1. AgMg₂InTe₄ (#121): r²SCAN+rVV10, without spin-orbit coupling, averaged at 300 K, over all directions direction-averaged hole mass 0.78 m0
2. beta-MoB, (111) slab: DFT (r2SCAN) vacuum work function 4.74 eV
3. Y₂Mo₃Ge₄ (#62): DFT (r2SCAN) heat of formation -0.57 eV per atom
4. Ru₁₆SnSi₁₅ (#225): DFT (r2SCAN) heat of formation -0.58 eV per atom
5. BaCaBi₃ (#44), elements: metals: r²SCAN+rVV10 lowest E_f (antisite pair) -0.09 eV
6. C54-TiSi₂, (111) slab: the study of adsorption in BEEF-vdW (on RPBE's structures) σ_BEEF-vdW(ΔE_ads(O)) 0.23 eV
7. Y₅Cu₂Bi (#140), (001) slab: the study of adsorption in HSE06 (starting from r²SCAN's structures) H adsorption energy (HSE06) -0.99 eV, CH₃ adsorption energy (HSE06) -0.06 eV, ΔE_ads(H) − ΔE_ads(CH₃) (HSE06) -0.93 eV
8. Ca2Rh5B4 (Fmmm): DFT (r2SCAN) volume 13.6 A^3/atom; vs measured: volume 13.54 Å³/atom (diffraction)
9. GdO(NO₃) (#39): r²SCAN+rVV10 layer exfoliation energy 18.32 meV Å⁻²
10. CuAu-I ordered InGaAs₂: DD-r²SCANH with spin-orbit coupling calculated electronic band gap 0.60 eV; vs measured: Ga0.5In0.5As (alloy, F-43m): band gap 0.72 eV (polycrystal, 300 K, direct, n = 5e16 to 2.5e18 cm-3, photoconductivity)
11. PbUO4 (Pbcm): hybrid DFT (HSE06) magnetic moment 0.00 μ_B/atom
12. AlTaO₄ (#12): G0W0 from r²SCAN, before the exciton calculated E_g (G0W0, no excitonic correction) 6.75 eV
13. Hf3TiN (C2/m), (20-1) surface: DFT (r2SCAN) surface energy γ 2.00 J/m2
14. Hg8Cd3FeTe12 (P1): r²SCAN+rVV10 volume 34.0 A^3/atom
15. In₇GaAs₈ (#216): r²SCAN+rVV10 magnetic moment 0.00 μ_B/atom
16. Sc₄SbS₂ (#63): r²SCAN+rVV10 volume 20.2 A^3/atom
17. W₂CuAl₅ (#123): r²SCAN+rVV10 volume 14.4 A^3/atom
18. Ba₂RhAg (#194), (0001) slab: RPBE DFT (RPBE) adsorption energy for N* 0.49 eV
19. Cu₂HgSiTe₂Se₂ (#5): hybrid DFT (HSE06) calculated smallest direct band-gap energy E_g,dir 0.84 eV, calculated energy gap including spin-orbit interaction 0.73 eV
20. ZnTiN2 (Pna21): r²SCANh heat of formation -1.10 eV per atom
21. alpha-MnAs (#194): DFT (r2SCAN) magnetic moment 1.82 μ_B/atom; vs measured: saturation moment per atom 1.7 μB (hexagonal NiAs-type, single crystal, 0 K, magnetization)
22. LaGeSbO₆ (#149): hybrid DFT (HSE06) calculated smallest direct band-gap energy E_g,dir 5.77 eV
23. Sr2Pd3In (R-3m): DFT (r2SCAN) shear modulus G 28 GPa, Young's modulus (Y) 75 GPa
24. B2 TiTc: DFT (r2SCAN) elongation ratio of the Wulff shape 1, equilibrium crystal shape (ECS) flatness 1, weighted surface energy γ̄ (Wulff shape) 2.741 J/m2, 5 nm particle formation energy -0.220 eV per atom, sphericity Ψ of the equilibrium particle shape 0.98
25. Ruddlesden-Popper Ba₂ZrO₄, wavelength: 200: hybrid DFT (HSE06) refractive index n at 200 nm from the HSE06 band structure 2.66, birefringence Δn (λ = 200 nm, HSE06 bands) 0.231
26. BaPd₅Sb₂ (#71): DFT (r2SCAN) ρ 9.04 g/cm³, energy relative to competing phases 67 meV/atom, E_coh 4.02 eV per atom, total DOS at the Fermi energy 0.48 per eV per atom
27. cristobalite-type BAsO4 (I-4): DD-RSH-CAM with spin-orbit coupling calculated bandgap difference (lowest direct − fundamental, DD-RSH-CAM) 0.34 eV
28. Zr₂CoNi (#225), elements: metals: DFT (r2SCAN) lowest E_f (antisite pair) -0.09 eV
29. orthorhombic BeSiN₂ (#33): DFT (r2SCAN) r2SCAN electronic dielectric constant 4.27
30. Pd5Au2Ga (I4/mmm), (001) surface: RPA, on RPBE's structures E_ads^RPA(CO) -1.24 eV
31. LaSnBi (#63), (021) slab: DFT (r2SCAN) E_ad (intact H₂, r2SCAN) -0.16 eV
32. Co₂CuGe₂ (#62): DFT (r2SCAN) volume 12.8 A^3/atom